DFT results

Compound; Space group; Case; Method; Volume per atom [Å³/atom]; measured
LaAlTe2; Pm; -1.2% [001] uniaxial strain; LDA; 28; -
BaCu2SiSe2Te2; C2; -; r2SCAN+D3(BJ)-ATM; 27; -
TiWRhGa; Imm2; -; r2SCAN; 15; -
RbBrF6; R-3m; -; PET-MAD-S 1.6 (machine-learned potential); 16; -
SrCa2Te3; P-3m1; -; r2SCAN; 34; -
LaSi5; Immm; -; PET-OMAD-S (machine-learned potential); 18; -
TiWCAs; P-6m2; -; optB88-vdW; 14; -
NbWAlCu; Pmm2; -; r2SCAN; 15; -
CuIn; P6/mmm; -; PET-OMat-S (machine-learned potential); 19; -
Cs2YbCl4; I4/mmm; external pressure of 3 GPa; PBEsol; 31; -
Ti4CN3; Cmmm; -; r2SCAN; 10; -
LiAlO2; I-42d; -; AM05; 10; LiAlO2 (P41212): volume 10.52 Å³/atom (diffraction)